With PBE, we obtain for the Zn_Al defect in TaRu2Al (No. 123) (1-in-8 replacement) a unit-cell edge length a of 3.123 Å, a unit-cell parameter c of 6.081 Å, an avg. dopant–NN distance (8 neighbors) of 2.690 Å and a relative change in volume per atom of 0.153 %.
With LDA, we obtain for the LiBSe2(11-20) surface (No. 156) (7.0 Å slab) a surface formation energy of 0.0 J/m².
Calculations on the ordered In0.25Al0.75As(010) surface (No. 8) (4.1 Å slab) with PBEsol yield a VBM depth below vacuum of 5.5 eV.
Calculations on the Cd_Hg defect in HgSe (No. 154) (1-in-12 replacement) with r2SCAN+D3(BJ) yield a calculated largest gap near E_F of 1.043 eV and a calculated energy gap between occupied and unoccupied states of 1.043 eV. In experiments on undoped HgSe (F-43m), the band gap is 0.0 eV (zero-gap material).
Calculations on a neutral Cu vacancy in MgCu2 (Fd-3m) (24-atom cell, Mg-rich) with PBE yield a defect formation energy of 0.9 eV.
Calculations on a neutral Al-on-Nb antisite in AlNbO4 (I-4m2) (30-atom cell) with HSE03 yield a calculated largest gap near E_F of 1.901 eV, a calculated energy gap between occupied and unoccupied states of 1.787 eV, a cell spin magnetic moment of 2 μB and a max. atomic spin moment m_s of 0.687 μB.
Calculations on the (110) surface of Ti2CN (P4/mmm) (6.4 Å film) with LDA yield a work function Φ of 3.8 eV.
Calculations on the Ti_Na defect in NaAg2 (No. 227) (1-in-8 replacement) with PBE yield a unit-cell edge length a of 7.970 Å, an avg. dopant–NN distance (16 neighbors) of 3.286 Å and a relative change in volume per atom of -1.809 %.
Calculations on the V_Au× defect (next to 9 Au and 3 Sn) in zeta′-Au5Sn (periodic cell with 24 atoms) with r2SCAN yield a mean outward NN displacement Δr around the defect of -0.067 Å and a max. displacement of host atoms of 0.159 Å.
With LDA, we obtain for the Zn_Cu defect in AgCuS (No. 63) (1-in-8 replacement) (remark: doubtful: it includes the strain energy of another functional's geometry) an energy of substitution of 0.5 eV.
Calculations on a two-dimensional crystal of MoSSe (No. 186) (4-layer stack) with PBE+D3(BJ) (remark: doubtful) yield a work function Φ of 3.6 eV.
Calculations on the Pd_Rh defect in Zr2Rh (No. 140) (1-in-8 replacement) with LDA yield a density of states within about 0.4 eV of the Fermi energy of 1.270 states/eV per atom.
Calculations on a neutral Ti-on-Ge antisite (next to 4 Hf, 2 Si and 3 Ti) in HfTiSiGe (P1) (32-atom cell) with PBEsol yield a density of states within about 0.4 eV of the Fermi energy of 0.492 states/eV per atom.
With PBE, we obtain for the Al3Sb2P(100) surface (No. 36) (12.5 Å slab) (remark: doubtful: it includes the strain energy of another functional's geometry) a surface formation energy of 0.5 J/m².
With r2SCAN, we obtain for the ZrTiNbN3(010) surface (No. 44) (4.4 Å slab) a work function Φ of 2.5 eV.
With HSE06@PBE, we obtain for the (0001) surface of alpha-quartz SiO2 (P3221) (7.3 Å film) a calculated E_gap of 5.5 eV. In experiments on bulk SiO2 (quartz, P3121), the band gap is 9.0 eV (approximate).
Calculations on Y2AlGaO6 (R-3) with PBEsol yield an electron effective mass of 0.53 mₑ.
Calculations on the V_W× defect in tungstenite (WS2) (No. 194) (periodic cell with 24 atoms) with r2SCAN+D3(BJ) yield a mean outward NN displacement Δr around the defect of 0.017 Å and a max. displacement of host atoms of 0.096 Å.
With PBE, we obtain for the Rb2PdC2(11-20) surface (No. 164) (5.3 Å slab) (remark: doubtful: it includes the strain energy of another functional's geometry) a surface formation energy of 0.2 J/m².
With PBEsol+D3(BJ), we obtain for the (111) surface of fluorite CdF2 (Fm-3m) (9.5 Å film) a conduction band minimum below the vacuum level of 5.4 eV. In the lab, CdF2 (fluorite, Fm-3m) shows an electron affinity of 4 eV (single crystal, photoemission yield).
With PBE, we obtain for Y4TiNi3O12 (P-1) a net magnetic moment μ of 0.2 Bohr magnetons per atom.
Calculations on a two-dimensional crystal of GeBiSbTe4 (No. 160) (layer count 1) with rev-vdW-DF2 yield a VBM depth below vacuum of 5.3 eV.
Calculations on the Ge_i× defect in hexagonal Ge2Bi2Te5 (No. 164) (periodic cell with 36 atoms) with LDA yield a max. atomic spin moment m_s of 0.000 μB.
Calculations on the ordered In0.5Ga0.25Al0.25N(010) surface (No. 8) (6.7 Å slab) with BLYP yield a conduction band minimum below the vacuum level of 4.1 eV.
With HSEsol, we obtain for a two-dimensional crystal of 2H-CdI2 (No. 164) (4-layer stack) a calculated direct gap E_g,dir of 3.396 eV. When CdI2 (P63mc) is measured, the smallest direct gap is 3.8 eV (at an unstated temperature, by optical reflectivity, on a single crystal).
Calculations on the V_As× defect (site 3 of 4) in Sr4Pt3AuAs4 (No. 25) (24-atom cell, chemical potentials of the pure elements) with PBEsol (remark: doubtful: it includes the strain energy of another functional's geometry) yield a defect formation energy of 3.2 eV.
With PBE0@PBE, we obtain for the ordered In0.5Ga0.5P(110) surface (No. 31) (3.6 Å slab) a conduction band minimum below the vacuum level of 3.9 eV.
Calculations on ordered Ba0.5Sr0.5HfO3 (No. 123) with PBE yield a formation energy per atom of -3.3 eV atom⁻¹.
With revPBE, we obtain for a two-dimensional crystal of CrOBr a VBM depth below vacuum of 5.1 eV.
Calculations on the Hf_Ta defect in ordered LiTa0.5Nb0.5O3 (No. 146) (1-in-4 replacement) with LDA+U yield a cell spin magnetic moment of 0.986 μB and a max. atomic spin moment m_s of 0.108 μB.
With PBE, we obtain for the V_Si× defect (site 2 of 2) in CSi5N8 (No. 82) (periodic cell with 56 atoms) a cell spin magnetic moment of 4 μB and a max. atomic spin moment m_s of 0.543 μB.
Calculations on the AlB2-type MoB2(11-20) surface (7.6 Å slab) with r2SCAN+rVV10 yield a density of states within about 0.2 eV of the Fermi energy of 0.617 states/eV per atom.